Computed values

At the HSE06@PBE level, the (110) face of chalcopyrite magnesium silicon phosphide [I-42d, no. 122] (8.1 Å thin film) shows a theoretical band gap of 1.83 eV. Experimentally, bulk MgSiP2 (I-42d) has a band gap of 2.2 eV.
At the DFT (PBEsol) level, Pd4S6SeTe [P1, no. 1] shows a theoretical band gap of 0.00 eV.
According to HSE06@PBE, the (10-10) surface of wurtzite ZnSe [P63mc] (7.0 Å film) has a theoretical band gap of 2.75 eV. When bulk ZnSe (wurtzite, P63mc) is measured, the band gap is 2.8 eV (300 K, direct).
At the hybrid DFT (HSE06) level, C4GeSi3Sn2 [P1, no. 1] shows a theoretical band gap of 1.44 eV.
At the DFT (LDA) level, the (010) face of AsGaIn2Sb2 [Imm2, no. 44] (19.9 Å thin film) (remark: doubtful: the gap is so narrow that the bands may be crossed or inverted) shows a theoretical band gap of 0.06 eV.
According to HSE06@PBE, the (100) face of rutile hafnium oxide [P4_2/mnm, no. 136] (7.2 Å thin film) has a theoretical band gap of 5.71 eV. Measurements on HfO2 (phase not stated) find a band gap of 6.0 eV (gate dielectric).
At the DFT (PBE) level, the (001) surface of HfTa2C3 [Immm] (9.6 Å film) shows a theoretical band gap of 0.00 eV.
At the WC level, a film, in (11-20) orientation, of yttrium diboride (thickness ~10 Å, Hf replacing the outermost Y atoms) shows a theoretical band gap of 0.00 eV.
At the DFT (PBE) level, the (010) face of O5TaV [P2_1/m, no. 11] (7.5 Å thin film) shows a theoretical band gap of 1.70 eV.
At the rev-vdW-DF2 level, a freestanding sheet of CoFeSeTe [Pmm2, no. 25] (number of layers: 3) (remark: doubtful) shows a theoretical band gap of 0.00 eV.
According to hybrid DFT (HSE06), AlInS4Zn [R3m, no. 160] has a theoretical band gap of 2.30 eV.
At the DFT (r2SCAN) level, the (001) face of C49 zirconium disilicide (11.0 Å thin film) shows a theoretical band gap of 0.00 eV. In the lab, bulk ZrSi2 (Cmcm) shows a band gap of 0 eV (metallic, no gap).
According to HSE06@PBE, the (001) face of ordered Ge0.5Si0.5O2 [C2, no. 5] (6.3 Å thin film) has a theoretical band gap of 4.75 eV.
At the DFT (PBEsol) level, the (010) face of cobalt monoboride [Pnma, no. 62] (7.6 Å thin film) shows a theoretical band gap of 0.00 eV. Measurements on bulk CoB (Pnma) find a band gap of 0 eV (a metal, no gap).
At the HSE06@PBE level, the (001) face of niningerite (magnesium sulfide) (10.4 Å thin film) shows a theoretical band gap of 3.96 eV.
According to hybrid DFT (HSE06), ordered Sn0.625Si0.375 [P-43m, no. 215] has a theoretical band gap of 0.24 eV.
At the PBE+D3(BJ) level, a freestanding sheet of 1T-SSeSn (number of layers: 2) shows a theoretical band gap of 0.81 eV. Measurements on SSeSn (alloy, P-3m1) find a band gap of 1.59 eV (nanostructure, diffuse reflectance).
According to DFT (PBEsol), the (001) face of scheelite-type yttrium orthovanadate (11.1 Å thin film) has a theoretical band gap of 2.77 eV. Experimentally, bulk YVO4 (zircon, I41/amd) has a band gap of 3.8 eV (single crystal, optical absorption and reflectance).
At the r²SCAN+D4 level, zinc-blende BP [F-43m] shows a theoretical band gap of 1.40 eV. In experiments on it, the band gap is 2.0 eV (adamantine, 300 K).
According to PW91, the (111) face of diamond (carbon) (10.3 Å slab, dangling bonds saturated with H) has a theoretical band gap of 2.80 eV. Experimentally, bulk C (diamond, Fd-3m) has a band gap of 5.5 eV (bulk).
At the rVV10 level, a freestanding sheet of lead bromide [P6_3mc, no. 186] (number of layers: 3) shows a theoretical band gap of 2.39 eV. In the lab, bulk PbBr2 (Pnma) shows a band gap of 4.23 eV (from exciton spectrum).
At the DFT (r2SCAN) level, the (10-10) surface of TaMo3N4 [P-3m1] (4.9 Å film) shows a theoretical band gap of 0.00 eV.
At the PBE+D3 level, the (10-10) face of wurtzite cadmium telluride [P6_3mc, no. 186] (12.1 Å thin film) shows a theoretical band gap of 1.25 eV. In experiments on CdTe (P63mc), the band gap is 1.47 eV (film, UV-Vis absorption).
According to hybrid DFT (HSE06), the (100) face of osmium diantimonide [Pnnm, no. 58] (6.0 Å thin film) has a theoretical band gap of 0.00 eV. When bulk OsSb2 (Pnnm) is measured, the band gap is 0.2 eV.
At the MS2 level, the (001) surface of C54 TiSi2 [Fddd] (4.3 Å film) shows a theoretical band gap of 0.00 eV. When bulk TiSi2 (Fddd) is measured, the band gap is 0 eV (a metal, no gap).
According to DFT (PBE), the (001) face of gold [Fm-3m, no. 225] (4.1 Å thin film) has a theoretical band gap of 0.00 eV. As measured, bulk Au (Fm-3m) has a band gap of 0 eV (a metal, no gap).
According to HSE06@PBE, a freestanding sheet of Br2GeI2Sn [P2/m, no. 10] (1L) has a theoretical band gap of 2.40 eV.
At the PBE0 level, BaO6SrTiZr [F-43m, no. 216] shows a theoretical band gap of 4.68 eV.
According to DFT (PBE), cubic cadmium fluoride has a theoretical band gap of 2.86 eV. In experiments on CdF2 (Fm-3m), the band gap is 8.0 eV (cubic fluorite).
According to GLLB-SC, N4SiSnZn2 [Pc, no. 7] has a theoretical band gap of 2.62 eV.
According to hybrid DFT (HSE06), the (11-20) face of As2CaGa2 [R-3m, no. 166] (8.1 Å thin film) has a theoretical band gap of 0.74 eV.
According to hybrid DFT (HSE06), the (11-20) face of AlGaNP [P3m1, no. 156] (7.0 Å thin film) has a theoretical band gap of 2.03 eV.